First-principles data

compound & space group & case & method & remark & result & expt. \\
\hline
cubic LaOF & F$\bar{4}$3m & - & DFT-PBEsol & doubtful: it includes the strain energy of another functional's geometry & formation energy per atom -3.85 eV per atom & LaOF (R-3m): formation enthalpy -1211 kJ/mol (powder, 298 K, oxide melt drop solution calorimetry) \\
Hg2ZnTe3 & P1 & neutral Zn vacancy (site 1 of 2), 24-atom cell, from the pure elements & DFT-r2SCAN & - & formation enthalpy 2.09 eV & - \\
NaBiTiSnO6 & R3 & - & DFT-PBEsol & - & average volume per atom 12.2 Å³ per atom & - \\
beta-AlNi(110) & - & 12.1 Å film & DFT-PBEsol & - & average distance from each atom to its closest neighbor 2.448 Å; slab thickness d between the centres of the outermost atoms 10.29 Å; shortest interatomic distance d$_{min}$ 2.390 Å & - \\
LuTlAsCl & R3m & - & SevenNet-0+D3(BJ) (machine-learned potential) & - & bulk modulus B 36 GPa & - \\
As$_{2}$Te$_{3}$ & C2/m & neutral Te interstitial (Te$_\text{i}$), 30-atom cell, Te-rich & PET-OMat-S (machine-learned potential) & doubtful: it includes the strain energy of another functional's geometry & formation enthalpy 3.03 eV & - \\
GeSi2 & Imm2 & (100) surface, 7.8 Å film, hydrogen-capped & DFT-r2SCAN & - & nucleus-to-nucleus film thickness excluding hydrogen atoms 5.817 Å; smallest separation between two non-hydrogen atoms 2.341 Å & - \\
ZnTe & - & substitutional P on the Te site (PTe), 1 in 16 & PET-OMat-S+D3(BJ) (machine-learned potential) & - & substitution energy E$_{sub}$ 0.59 eV & - \\